Formula	Symmetry	System	Functional	Calculated band gap [eV]	lab value
Mg$_{4}$MnCd$_{3}$S$_{4}$Te$_{4}$	Cm	+1.5% uniaxial strain along [010]	TASK	2.73	-
ZrGeO4	P4/nbm	-1% biaxial strain in the (001) plane	r2SCAN+D3(BJ)	4.21	-
Mg$_{3}$AsCl$_{3}$	Pm	-	DD-RSH-CAM	3.53	-
Na$_{2}$FeC$_{5}$N$_{6}$H$_{4}$O$_{3}$	Pnnm	-	DFT-LDA	2.30	optical gap 2.5 eV (single crystal, along c, 100 K, polarized absorption)